DFT results

DFT (r2SCAN) run on In6MoO12 (R-3, no. 148) finished: incompressibility = 172 GPa
r2SCAN+rVV10 run on PtC2O4N3H8Cl2 (P-1) finished: incompressibility = 13 GPa
DFT (r2SCAN) run on Al2SnO5 (Cmcm, no. 63) finished: incompressibility = 187 GPa
DFT (r2SCAN) run on La2Au6Sn (P-3m1, no. 164) finished: incompressibility = 96 GPa
DFT (r2SCAN) run on Y4Pb2C (I4/mmm) finished: incompressibility = 69 GPa
r2SCAN+rVV10 run on Na3GdI3Br3 (R3, no. 146) finished: incompressibility = 19 GPa
DFT (r2SCAN) run on ScRh2Al (Fm-3m) finished: incompressibility = 180 GPa
DFT (r2SCAN) run on Ba2La2Se5 (Cmcm, no. 63) finished: incompressibility = 44 GPa
DFT (r2SCAN) run on SnSi23 (Pm-3n, no. 223) finished: incompressibility = 83 GPa
r2SCAN+D4 run on Nb3SeS3 (P63/m) finished: incompressibility = 88 GPa
r2SCAN+U run on MgCdFe2Ti2(PO4)6 (R3, no. 146) finished: incompressibility = 135 GPa
DFT (r2SCAN) run on Sc16Al47Si (I4/mmm) finished: incompressibility = 94 GPa
DFT (r2SCAN) run on Ba3W2O9 (R-3c, no. 167) finished: incompressibility = 77 GPa
r2SCAN+U run on CuNiMnO4 (P4322) finished: incompressibility = 183 GPa
r2SCAN+U run on Magnéli phase Ti9O17 finished: incompressibility = 205 GPa
DFT (r2SCAN) run on NaCl-type scandium monobismuthide finished: incompressibility = 64 GPa
r2SCAN+rVV10 run on CaSnSe2 (P4/mmm, no. 123) finished: incompressibility = 55 GPa
DFT (r2SCAN) run on LaNi2Ga3 (P6/mmm, no. 191) finished: incompressibility = 115 GPa
r2SCAN+rVV10 run on Ba3OTe2 (P4/nmm, no. 129) finished: incompressibility = 29 GPa
DFT (r2SCAN) run on Sc2Mo3Ge4 (Pnma, no. 62) finished: incompressibility = 162 GPa
DFT (r2SCAN) run on FeB-type YNi (Pnma) finished: incompressibility = 82 GPa
DFT (r2SCAN) run on Ti5Pd (Cmmm) finished: incompressibility = 125 GPa
r2SCAN+rVV10 run on Ba3In2Sn3 (Cmcm, no. 63) finished: incompressibility = 34 GPa
DFT (r2SCAN) run on La2GaP (Cmcm, no. 63) finished: incompressibility = 62 GPa
r2SCAN+rVV10 run on Sr6Bi3O (Cmc21, no. 36) finished: incompressibility = 27 GPa
r2SCAN+rVV10 run on La3AlC3 (Pmma) finished: incompressibility = 66 GPa
DFT (r2SCAN) run on MgTa2O6 (P42/mnm) finished: incompressibility = 199 GPa [measured: bulk modulus = 205.8 GPa (powder, high-pressure synchrotron X-ray diffraction)]
DFT (r2SCAN) run on LiPd6Pb (Fm-3m, no. 225) finished: incompressibility = 139 GPa
r2SCAN+rVV10 run on CsSrH3 (Pm-3m, no. 221) finished: incompressibility = 22 GPa
DFT (r2SCAN) run on CaTiF5 (C2/c, no. 15) finished: incompressibility = 78 GPa
r2SCAN+rVV10 run on Ag2HgGeTe2S2 (C2) finished: incompressibility = 42 GPa
DFT (r2SCAN) run on AuBiAs (P213) finished: incompressibility = 84 GPa